{"compound": "InAlSe2", "space_group": "P-1", "system": "(100) surface, 14.8 Å film", "method": "PBEsol", "computed smallest direct gap [eV]": 1.259}
{"compound": "monoclinic Hf₃S₃Se₂Te", "space_group": "Cm", "system": "two-dimensional crystal, 1-layer-thick film", "method": "HSE06+D3", "computed smallest direct gap [eV]": 0.887}
{"compound": "GeSiO4", "space_group": "Cmmm", "system": "(010) surface, 9.2 Å film", "method": "LDA", "computed smallest direct gap [eV]": 2.212}
{"compound": "Na2PtI6", "space_group": "R-3", "method": "HSE06+D3(BJ)", "computed smallest direct gap [eV]": 1.974}
{"compound": "Bi3Sb3S2Te7", "space_group": "P1", "system": "sheet, 1 layer", "method": "optB86b-vdW", "computed smallest direct gap [eV]": 1.120}
{"compound": "chalcopyrite AlLiTe₂(110)", "system": "film thickness 6.7 Å", "method": "HSE06", "computed smallest direct gap [eV]": 2.613}
{"compound": "ε-InSe", "space_group": "P-6m2", "method": "HSE06@PBE", "computed smallest direct gap [eV]": 1.021, "measured": "band gap = 1.31 eV (4 K, near-band-edge photoluminescence peak)"}
{"compound": "monoclinic GaO₄Ta(001)", "space_group": "C2/m", "system": "film thickness 12.8 Å", "method": "HSE06", "computed smallest direct gap [eV]": 5.545}
{"compound": "rhombohedral LuNaPo₂", "space_group": "R3̄m", "method": "HSE06", "computed smallest direct gap [eV]": 2.081}
{"compound": "tetragonal zircon BiVO4", "space_group": "I41/amd", "system": "(100) surface, 3.7 Å film", "method": "HISS+SOC", "computed smallest direct gap [eV]": 4.813}
{"compound": "orthorhombic Cu₂GeSSe₂(100)", "space_group": "Cmc2₁", "system": "film thickness 11.5 Å", "method": "r²SCAN+rVV10", "computed smallest direct gap [eV]": 0.721}
{"compound": "trigonal Al₂O₆PbZr(112̄0)", "space_group": "P3̄m1", "system": "film thickness 3.4 Å", "method": "r2SCAN", "computed smallest direct gap [eV]": 3.020}